First-principles data

Experiment gives NaMnO2 (C2/m) an ordered moment of 2.92 μB (for Mn).
Q: What does hybrid DFT (HSE06) give for β-NaMnO2?
A: The largest atomic moment is 3.28 μB, the magnetisation is 0.00 T and the lead of parallel spins over the best other order is -76 meV per magnetic atom.

Experimentally, Tl2SnS3 (monoclinic, C2/m) has a band gap of 1.44 eV.
Task: estimate the hybrid DFT (HSE06) result for Tl2SnS3 (Pnma).
Answer: computed least direct gap 1.65 eV

Task: estimate the DFT (PBE) result for CrCu2 (Fd-3m).
Answer: density 7.47 g/cm³, energy above competing phases 242 meV/atom, cohesive energy 3.48 eV/atom and states at Fermi level 0.66 per eV per atom

As measured, WS2 (P63/mmc) has a band gap of 1.35 eV (2H, bulk).
Task: estimate the hybrid DFT (HSE06) result for 2H-WS2 (P63/mmc).
Answer: computed band gap 1.53 eV

Q: What does r2SCAN+U give for Mn2RhGeO6 (R3)?
A: The net moment is 0.90 μB/atom.

Q: What does DFT (PBEsol) give for BaCd2Zn2 (I4/mmm)?
A: The phonon-limited resistivity at 300 K along the best direction is 29.16 μΩ cm, the ratio of the highest to the lowest resistivity by direction is 1.14 and the resistivity at 300 K of a square wire 8 nm wide is 41.7 μΩ cm.

Task: estimate the rev-vdW-DF2 result for Al2SbAsO6 (R3).
Answer: volume 13.4 Å³/atom

Task: estimate the r2SCAN+rVV10 result for RbAg3S2 (P-3m1).
Answer: net moment 0.00 μB/atom

Task: estimate the DFT (r2SCAN) result for cubic Ti3Sb.
Answer: largest atomic moment 0.59 μB, magnetisation 0.42 T, size of the spin polarisation at Fermi level 3 % and lead of parallel spins over the best other order 13 meV per magnetic atom

Q: What does DFT (r2SCAN) give for tetragonal CsN3 (I4/mcm)?
A: The volume is 21.8 Å³/atom.

When Na3Sb (P63/mmc) is measured, the formation enthalpy is -47.2 kcal/mol (Na3Bi type, 298 K).
Q: What does DFT (PBE) give for hexagonal Na3Sb?
A: The energy of formation is -0.44 eV/atom.

Task: estimate the RPBE against the same mixture result for PmSmN2 (R-3m) (compare: mixture).
Answer: energy in RPBE above the mixture of its competing phases 1 meV per atom

Q: What does r2SCAN+rVV10 give for TiNiSi-type MnNiGe?
A: The density is 7.94 g/cm³, the cohesive energy is 4.48 eV/atom and the states at Fermi level is 0.42 per eV per atom.

In the lab, BaSrTiO4 (phase not stated) shows a formation enthalpy of -2276.1 kJ/mol.
Task: estimate the DFT (r2SCAN) result for BaSrTiO4 (P2_1).
Answer: energy of formation -3.23 eV/atom

Measurements on RbTbS2 (R-3m) find a volume of 27.48 Å³/atom (293 K, diffraction).
Q: What does r2SCAN+rVV10 give for RbTbS2 (I4/mcm)?
A: The volume is 28.8 Å³/atom.

Task: estimate the DFT (r2SCAN) result for Ca3Y2Ni2 (P-6m2).
Answer: volume 31.6 Å³/atom